First-principles data

formula & symmetry & case & measured & functional & result \\
\hline
orthorhombic InI2 (indium diiodide) & Pnna & - & - & a calculation of effective masses (r2SCAN on HSE06's structure, without spin-orbit coupling) & VB1–VB2 splitting at the VBM 0.12 eV \\
rhombohedral Ba3Lu4O9 & R3 & temperature: 300 & - & Boltzmann equation in PBEsol & PBEsol-BTE average phonon linewidth normalized by frequency at 300 K 8.02 % \\
trigonal ordered Mg0.125Cd0.875O & P3m1 & - & - & strained cells' stresses (r2SCAN) & longitudinal elastic constant supplied to AMSET 132 GPa \\
rhombohedral Cd3NpO6 & R-3 & - & - & r²SCAN & elastic shear modulus 32 GPa; elastic modulus (E) 87 GPa \\
orthorhombic KAlSb4 & Pnma & - & - & Boltzmann equation in r2SCAN+rVV10 & ratio of coherence conductivity κc to total lattice thermal conductivity κL at 300 K (BTE with the r2SCAN functional) 4.88 %; ratio of maximum to minimum directional lattice thermal conductivity at 300 K from the Boltzmann transport equation with the r2SCAN functional 4.17; smallest principal value of the lattice thermal conductivity tensor at 300 K from the Boltzmann transport equation with r²SCAN 0.79 W/m·K; r2SCAN Boltzmann-equation mean phonon linewidth relative to frequency at 300 K 1.42 %; direction-averaged lattice thermal conductivity κL at 300 K from dispersion-corrected r2SCAN 1.64 W/m·K \\
tetragonal Ba2SrTi2O7 & I4/mmm & - & - & HSE06 & calculated bandgap 3.5 eV \\
(211) CsCl-type DyCd surface & - & - & - & r²SCAN & surface energy γ 1.2 J m⁻² \\
cubic Na3TeF & Pm-3m & - & - & phonons at Γ and the response to a field (r2SCAN+rVV10) & static relative permittivity supplied to AMSET 8.8; effective polar-mode energy Epo 30 meV \\
Heusler Co2VAl & - & - & saturation moment per atom 0.4875 μB & r²SCAN & magnetic moment per atom 0.5 μB/atom \\
tetragonal MgBeS2 & I-42d & - & - & HSE06 & calculated bandgap 4.2 eV \\
orthorhombic SrCuScTe3 & Cmcm & - & - & HSE06 & volume per atom 28 Å3/atom \\
YAl3Cl12 & P3112 & - & - & r2SCAN+rVV10 & formation energy -2.0 eV atom⁻¹ \\
hexagonal ScAlCO & P63mc & - & - & r2SCAN, static, by perturbation theory & static-limit second-order nonlinear coefficient d for identical polarisations at the optimum orientation 28.82 pm/V; d_powder(ω = 0) 16.95 pm/V \\
beta-Sn & I41/amd & (001) surface & Sn (I41/amd): mean surface energy 0.68 J/m² (solid at melting point) & r²SCAN & surface energy γ 0.5 J m⁻² \\
dolomite-type SrSn(BO3)2 & R-3 & - & - & HSE06 & phonon thermal conductivity in the direction of highest conductivity at 300 K from HSE06 Boltzmann transport calculations 8.93 W/m·K \\
(113) tetragonal Ti2CoAl8 surface & P4/mmm & no spin & - & r²SCAN & surface energy γ 1.4 J m⁻² \\
CuZnMoO5 & C2/m & - & - & r2SCAN+U & formation energy -1.6 eV atom⁻¹ \\
alpha-lanthanum dicarbide & - & - & - & r²SCAN & electrical resistivity due to phonon scattering at 300 K in the direction of highest conductivity (r²SCAN plus any spin-orbit coupling correction) 11.52 μΩ cm \\
rhombohedral cadmium metastannate & - & - & - & HSE06 & maximum phonon frequency ω_max at Γ (HSE06, no NAC) 634 cm-1; dS/dΩ of the strongest Raman line with ω > 50 cm⁻¹ (HSE06) 101.7 10⁻⁹ per cm and steradian; HSE06 differential Raman cross section per unit volume summed over all non-LO lines above 50 cm⁻¹ 212.0 10⁻⁹ per cm and steradian; integrated intensity of the strongest Raman mode normalized to the total spectral area, calculated with HSE06 48 %; HSE06 Raman shift of the most intense line 634 cm-1 \\
rhombohedral Zn2Fe3CrO8 & R-3m & - & - & r2SCAN+U & calculated bandgap 1.8 eV \\
PdSeS & P212121 & - & - & HSE06+D3 & formation energy -0.4 eV atom⁻¹ \\
Hf5ZnSnSb2 & Cmcm & - & - & r²SCAN & ρ(300 K) 35 μΩ cm \\
brannerite-type MnV2O6 & C2/m & - & - & r2SCAN+U & K0 79 GPa \\
orthorhombic ZnBeO2 & Pna21 & - & - & r2SCANh & calculated bandgap 4.5 eV \\